DFT-r2SCAN predicts that YVO₄ (Cmcm) has a cell volume per atom of 14.9 A^3/atom. Measurements on YVO4 (I41/amd) find a volume of 13.28 Å³/atom (diffraction).
DFT-r2SCAN gives ScTiP (Pnma) a net magnetization of 0.00 Bohr magnetons per atom.
DFT-r2SCAN predicts that Sr₂TaMoO₆ (P2₁/c) has a ⟨μ_spin(Mo)⟩ including induced moments of 2.87 Bohr magnetons.
r²SCAN+rVV10 gives Ni₂SbTe (P3̄m1) a Bader volume averaged over Ni sites of 12.6 Å3, a Bader volume averaged over Sb sites of 19.9 Å3 and a Bader volume averaged over Te sites of 30.7 Å3.
DFT-r2SCAN gives CaMg₆Ag₆ (Immm) a Vzz at the Ca nucleus of -0.32 ×10²¹ V/m², a Ca-site field-gradient asymmetry parameter of 0.93, a Ca NQCC (absolute value) of 0.315 MHz and a highest pure quadrupole resonance frequency of calcium of 0.061 MHz.
DFT-r2SCAN predicts that Ca2Pd5Pt5 (Pmmm) has an ε′(633 nm) of -12 and an imaginary part of the dielectric function at 633 nm of 21.
DFT-r2SCAN gives TaPd₅Al₂ (I4/mmm) a DOS at the Fermi level of 0.43 per eV per atom.
DFT-r2SCAN predicts that CoRuIr₆ (P4/mmm) has a modulus of the Co atomic spin moment with SO coupling of 2.00 Bohr magnetons.
r²SCAN+rVV10 gives CaHfCl₆ (P3̄1c) an in-plane (ab) electron effective mass of 4.6 m_0 and an electron effective mass along c of 33 m_0.
DFT-r2SCAN gives Ti₃CuAl₃Ge₂ (P6̄2m) a minimum copper–aluminum bond distance d_min of 2.44 Å, a minimum aluminum–germanium bond distance d_min of 2.53 Å and a minimum titanium–copper bond distance d_min of 2.59 Å.
DFT-r2SCAN predicts that ordered CaIrGa₁.₅Al₀.₅ (Cm) has a R at λ = 450 nm of 45 %, a R at λ = 550 nm of 54 %, a R at λ = 633 nm of 61 % and a R at λ = 650 nm of 61 %.
DFT-r2SCAN gives Ca₂Rh₅Ga₄ (Fmmm) a R at λ = 450 nm of 48 %, a R at λ = 550 nm of 53 %, a R at λ = 633 nm of 56 % and a R at λ = 650 nm of 58 %.
r²SCAN+SOC gives Na₄Ga₃Ge₃O₁₂Br (P4̄3n) a spin-orbit-induced spin splitting in the valence band of 0.00 meV and a conduction-band spin splitting Δc of 0.00 meV.
r²SCAN+U+rVV10 gives TlCrCl3 (Pnma) an E(VB) − E(VB−1) in the spin channel of the valence-band maximum of 0.00 eV.
r²SCAN shifted to the HSE06 gap gives La₂HfO₅ (C2/c) a refractive index at 589 nm for light polarized nearly perpendicular to the ab plane of 2.02, a refractive index for 589 nm light polarised parallel to the b-axis of 2.05 and a real part of the refractive index at 589 nm with the electric field 5° off the a axis of 2.06.
DFT-r2SCAN predicts that FeNiCuGe2 (Pmma) has a B0 of 139 GPa.
r²SCAN+rVV10 gives C₄H₈F₄MoN₂O₄Zn (P3₁21) a hole effective mass in the ab plane of 2.3 m_0 and a hole effective mass along [001] of 16 m_0.
r²SCAN+rVV10 predicts that Cu₃HfTe₄ (P4̄3m) has a DOS at the Fermi level of 0.68 per eV per atom.
DFT-r2SCAN gives V₄MoFe₃ (Pmmm) a Vzz at the Mo nucleus of -5.65 ×10²¹ V/m², a Mo-site field-gradient asymmetry parameter of 0.45, a Mo NQCC (absolute value) of 3.01 MHz and a highest pure quadrupole resonance frequency of molybdenum of 0.869 MHz.
DFT-r2SCAN predicts that La5CoAu2N (Cmc21) has a minimum lanthanum–nitrogen bond distance d_min of 2.28 Å, a minimum lanthanum–cobalt bond distance d_min of 2.41 Å and a minimum lanthanum–gold bond distance d_min of 3.11 Å.
DFT-r2SCAN gives SrAg₃Au₂ (P6/mmm) an ε′(633 nm) of -10 and an imaginary part of the dielectric function at 633 nm of 12.
DFT-r2SCAN predicts that SrAuZnGe2 (I-4m2) has an enthalpy of formation of -0.49 eV/atom.
DFT-HSE06 predicts that Y₂Al₂Ge₂C (I4/mmm) has a calculated band-gap energy of 0.00 eV.
r²SCAN+rVV10 shifted to the HSE06 gap predicts that TlTmSnBr₆ (P312) has a zero-frequency electronic refractive index of 2.04, an optical dielectric constant of 4.18, a refractive index at a wavelength of 589 nm of 2.14, a Δn(λ → ∞) of 0.056, a refractive-index anisotropy at 589 nm of 0.067 and an Abbe coefficient of 15.